Within PET-OMAD-S (machine-learned potential), L12 Al3Lu is found to have an average volume per atom of 17.9 Å³/atom.

Within PET-OMat-S (machine-learned potential), cubic HfO2 [Pa-3] (at 3 GPa) is found to have an average volume per atom of 11.4 Å³/atom. When HfO2 (P21/c) at ambient pressure is measured, the volume is 11.53 Å³/atom (diffraction).

Within GGA-PBEsol, monoclinic TiMgSe3 [Cm] is found to have an average volume per atom of 22.0 Å³/atom.

Within r²SCAN, cubic ZrRbCsI6 [F-43m] (remark: doubtful: it includes the strain energy of another functional's geometry) is found to have a heat of formation of -1.61 eV/atom.

Within GGA-PBE, monoclinic Pt2TaSe4Te2 [C2/m] (remark: doubtful: it includes the strain energy of another functional's geometry) is found to have a heat of formation of -0.30 eV/atom.

Within HSE06@PBE, monoclinic HfPb2GeN4 [Cm] (+3% uniaxial strain along [100], other dimensions held) is found to have a calculated bandgap energy of 2.62 eV.

Within rVV10, rhombohedral NbTe2 [R3m] is found to have a volumetric mass density of 6.859 g/cc, an average distance from each atom to its closest neighbor of 2.843 Å, a lattice constant a of 3.740 Å, a cell parameter along the c axis of 20.88 Å and a mean bond length between the Nb site and its 6 nearest neighbours of 2.844 Å. Experimentally, NbTe2 (C2/m) has a density of 7.6 g/cm³.

NbWAl10 [P312] (+0.75% biaxial strain in the (0001) plane) was studied in MACE-MPA-0 (machine-learned potential), where its strain energy per atom equals 1.483 meV/atom and its mean in-plane stress (negative in compression) equals 2.004 GPa.